Computed values

When In2Al5N4As3 (R3m) is calculated with MACE-MPA-0 (machine-learned potential) (remark: doubtful: it relaxed to a cell whose proportions differ from the given one's by over 8%; without LO-TO splitting), the highest Γ-point phonon frequency is 673 cm-1.
We ran DFT (PBEsol) on MnFeB2 (Amm2) (+4.5% biaxial strain in the (001) plane, other dimensions held) (remark: without LO-TO splitting) and found that its highest Γ-point phonon frequency is 662 cm-1.
We ran r2SCAN meta-GGA on KLuS₂ (potassium lutetium sulfide) (R-3m, rhombohedral) (remark: without LO-TO splitting) and found that its highest Γ-point phonon frequency is 286 cm-1. Experimentally, it has a highest zone-centre phonon of 287 cm⁻¹ (single crystal, 300 K, Raman).
When Cd2HgZnS4 (R3m) (+3% uniaxial strain along [1-100], other dimensions held) is calculated with HSE06 hybrid DFT (remark: without LO-TO splitting), the highest Γ-point phonon frequency is 312 cm-1.
When TiZrHfSe₆ (P312, trigonal) (at 2 GPa) is calculated with r2SCAN+D3(BJ) (remark: without LO-TO splitting), the highest Γ-point phonon frequency is 269 cm-1.
When Ti2V3C4 (C2/m) (at 4 GPa) is calculated with PET-OMAD-S (machine-learned potential) (remark: without LO-TO splitting), the highest Γ-point phonon frequency is 749 cm-1.
When RaAg2Cl6 (Immm) is calculated with HSE06 hybrid DFT (remark: doubtful: it relaxed to a cell whose proportions differ from the given one's by over 8%; without LO-TO splitting), the highest Γ-point phonon frequency is 309 cm-1.
When alpha-GeTe (R3m) (+2% uniaxial strain along [11-20]) is calculated with DFT (PBEsol) (remark: without LO-TO splitting), the highest Γ-point phonon frequency is 124 cm-1. Measurements on unstrained GeTe (R3m) find a highest zone-centre phonon of 123 cm⁻¹ (Raman).
We ran MACE-MPA-0+D3(BJ) (machine-learned potential) on Ca2Zn3S4Se (I-4m2) (remark: without LO-TO splitting) and found that its highest Γ-point phonon frequency is 333 cm-1.
We ran DFT-LDA on Pb₂TeBr₂ (R-3m, rhombohedral) (remark: without LO-TO splitting) and found that its highest Γ-point phonon frequency is 134 cm-1.
We ran DFT (PBEsol) on GaIn₄P₃Sb₂ (R3m, rhombohedral) (remark: without LO-TO splitting) and found that its highest Γ-point phonon frequency is 312 cm-1.
When MgPdCuGa (F-43m) is calculated with DFT (PBEsol) (remark: without LO-TO splitting), the highest Γ-point phonon frequency is 287 cm-1.
We ran DFT (PBEsol) on ScAcTeO₆ (P312, trigonal) (-1% uniaxial strain along [0001]) (remark: without LO-TO splitting) and found that its highest Γ-point phonon frequency is 681 cm-1.
We ran DFT (PBEsol) on InAl5PAs5 (Pmm2) (at 8 GPa) (remark: without LO-TO splitting) and found that its highest Γ-point phonon frequency is 467 cm-1.
When Pb₇Si (P-43m, cubic) is calculated with DFT (PBEsol) (remark: without LO-TO splitting), the highest Γ-point phonon frequency is 253 cm-1.
When HfSeH₂ (R-3m, rhombohedral) (-1% biaxial strain in the (0001) plane) is calculated with MACE-MPA-0+D3(BJ) (machine-learned potential) (remark: without LO-TO splitting), the highest Γ-point phonon frequency is 1357 cm-1.